DFT results

Compound  Symmetry  System  Method  Remark  Result  lab value
MgCd$_{2}$Hg$_{2}$Se$_{5}$  I$\bar{4}$m2, #119  (001) biaxial strain, ε$_{∥}$ = +1.6%, ε$_{⊥}$ = 0  DFT-r2SCAN  -  energy relative to the unstrained structure 4.414 meV/atom; half-trace of the in-plane stress tensor (compression negative) 1.611 GPa  -
C$_{4}$N$_{5}$S$_{3}$  P$\bar{1}$, #2  uniaxially strained by +1% along [010]  r²SCAN+D3(BJ)  -  longest S–X distance (X = first-shell neighbor) 1.726 Å  -
MgIrCuZn  Pmmm, #47  -  DFT-r2SCAN  -  N(E) within ~0.2 eV of E$_{F}$ 0.268 states/eV per atom; mean magnitude of the group velocity on the Fermi surface 7.232 10⁵ m/s  -
Sr$_{3}$In$_{2}$O$_{6}$  I4/mmm, #139  ε$_{biax}$ = -1.5% in the (001) plane  DFT-PBEsol  -  electron effective mass m* 0.29 m₀  -
LaGaN$_{2}$  P3$_{1}$21, #152  uniaxially strained by -1.2% along [0001]  DFT-HSE06  -  mean strain normal to the load axis 0.305 %  -
Ga$_{3}$AlAsBi$_{3}$  Pmm2, #25  -  DFT-PBEsol  -  N(E) within ~0.2 eV of E$_{F}$ 0.069 states/eV per atom; VRH shear modulus G 23.87 GPa; Young's modulus (Voigt–Reuss–Hill average) 61.30 GPa; VRH Poisson's ratio 0.284; polycrystalline longitudinal sound velocity 3.452 km s⁻¹; v$_{t}$ (polycrystal) 1.895 km s⁻¹  -
Sc$_{2}$Pt$_{2}$Al  Immm, #71  same cell size and shape as Sc$_{2}$Co$_{2}$Al  DFT-r2SCAN  -  bulk modulus 253 GPa  -
TaW$_{4}$MoAs$_{6}$  P3m1, #156  uniaxially strained by +0.8% along [0001]  DFT-r2SCAN  -  calculated E$_{gap}$ 0.00 eV  -
2H-elemental silicon  -  [0001]–[1$\bar{1}$00] shear strain: +0.75%  HISS  doubtful  electron effective mass m* 0.26 m₀  unstrained Si (phase not stated): electron mass = 0.19 m_e (lowest value of the anisotropic mass)
CBr$_{4}$N$_{2}$S$_{3}$  Pna2$_{1}$, #33  P = 3 GPa  rVV10  -  calculated smallest direct gap 1.096 eV  -
V$_{2}$MoS$_{8}$  Cmm2, #35  P = 1 GPa  r²SCAN+D3(BJ)  -  calculated E$_{gap}$ 0.00 eV  -
Fe$_{3}$GeO$_{4}$  I$\bar{4}$2m, #121  -  DFT-PBEsol  not the ground state  cell volume per atom 12.5 Å³/atom  -
HfSn$_{2}$SiO$_{8}$  Pmmm, #47  -  WC  doubtful: it includes the strain energy of another functional's geometry  relative energy E$_{rel}$ (reference: Immm ordering) 57.21 meV/atom  -
RuPd$_{3}$Ni$_{2}$Si$_{3}$  Amm2, #38  -  PET-OMat-S (machine-learned potential)  -  bulk modulus 187 GPa  -
AuVS2  R-3m  at 20 GPa  WC  -  cell volume per atom 14.3 Å³/atom  AuVS2 (P63/mmc) at ambient pressure: volume = 16.49 Å³/atom (diffraction)
In$_{2}$GaP$_{2}$As  Immm, #71  P = 15 GPa  DFT-r2SCAN  doubtful  extinction coefficient at 589 nm 0.996  -